Compound	Symmetry	Case	Functional	Result	measured
Ti1.5Ta1.5AlC2	P63/mmc	random alloy	r2SCAN	enthalpy of formation -0.80 eV/atom	-
MgSO4·H2O	C2/c	Cu on Mg's site	r2SCAN with HSE06 band edges	300 K emission peak width (FWHM) for capture of a VBM hole by the -1 charge state 0.81 eV	-
Sr2Sc2(B2O5)(BO3)2	P-1	(01-1) surface, ending in Sr over O, from the bulk band edges	HSE06	valence band maximum below the vacuum level 6.39 eV	-
Sr3Ta2O8 (001)	C2/c	outermost layer a half layer of Sr, subsurface O	r2SCAN	average surface energy of the two slab faces 0.79 J/m2; unoccupied surface-state depth (E_c − E_ss) 0.60 eV; directionally averaged mean tensile surface stress f 0.0 N/m	-
gamma-LiBO2	-	interstitial H	DD-RSH-CAM	(−1/+1) transition level above the valence band 6.79 eV; (−1/+1) transition level below the conduction band 4.90 eV	-
TiP-type HfP	P63/mmc	(10-11) surface, ending in Hf over P and, on the other side, ending in P over Hf and P	r2SCAN	average surface energy of the two slab faces 1.66 J/m2; directionally averaged mean tensile surface stress f 1.0 N/m	-
BaTiSeS2	C2221	(041) surface, ending in S (out of BaSeS2) over BaSe (out of BaSeS2) and Ti and, on the other side, ending in 2 S (out of BaSeS2) over Ti, BaSeS (out of BaSeS2) and Ti	r2SCAN	average surface energy of the two slab faces 0.37 J/m2; directionally averaged mean tensile surface stress f 0.6 N/m	-
Ag4SnP10	R3m	(0001) surface, ending in Ag3P over 3 P	r2SCAN	work function φ 3.97 eV	-
NASICON-type NaHf2(AsO4)3	-	neutral O vacancy defect, site 36f at 0.01 0.19 0.19, O-rich	r2SCAN	defect formation energy without geometry optimisation 4.04 eV; ΔM_tot 0.0 μ_B	-
TaW7 (100)	Im-3m	outermost layer 4 W, subsurface TaW3	r2SCAN	work function φ 4.16 eV	-
Ba2Ta6O15(TeO3)2 (20-1)	C2/m	outermost layer a half layer of O, subsurface O, from the bulk band edges	r2SCAN	valence band maximum below the vacuum level 7.69 eV	-
Ti3RhN	Cmcm	neutral Rh vacancy defect, Rh-rich	r2SCAN	defect formation energy without geometry optimisation 3.57 eV; ΔM_tot 0.0 μ_B	-
MnPdSb4	P2/m	(110) surface, ending in 2 Sb over MnPd	r2SCAN	work function φ 4.71 eV	-
GdRhSi	Pnma	(001) surface, ending in Gd over Si	r2SCAN	scalar surface stress ½ Tr f (positive if tensile) 2.1 N/m	-
BaAl4Se7	Pc	(010) surface, ending in Se (out of 3 Se) over Se, from the bulk band edges	HSE06	E_vac − E_CBM 3.36 eV	-
BaAu2O4	I41/a	Au vacancy	r2SCAN with HSE06 band edges	300 K emission peak width (FWHM) for capture of a VBM hole by the -1 charge state 0.33 eV	-
PtGeSeS2 (20-1)	C2/m	outermost layer Se, subsurface Pt	r2SCAN+rVV10	theoretical surface band gap 1.14 eV	-
K2SrP4O12	I-4	Ba on K's site	HSE06	(−1/+1) transition level above the valence band 5.83 eV; (−1/+1) transition level below the conduction band 1.82 eV	-
Pd5As	C2/m	-	r2SCAN	V/N 15.1 Å³/atom	Pd5As (C2): volume 14.81 Å³/atom (diffraction)
K2AgSb3O9	Pn-3	Sr on Ag's site	r2SCAN with HSE06 band edges	(0/+1) donor level above the valence band 2.86 eV; (0/+1) donor level below the conduction band 0.05 eV	-
CaTi2F10	C2	(001) surface, ending in half a plane of F over F and TiF, from the bulk band edges	HSE06	E_vac − E_CBM 5.14 eV	-
YIr2B2 (001)	Fddd	outermost layer 2 Ir, subsurface YB2	r2SCAN	work function φ 4.34 eV	-
La10S19 (101)	P4_2/n	outermost layer a half layer of S, subsurface LaS	r2SCAN	surface energy 0.79 J/m2	-
MgCd3S4	P-43m	(110) surface, ending in Cd2S2 over MgCdS2, from the bulk band edges	r2SCAN+rVV10	E_vac − E_CBM 4.50 eV	-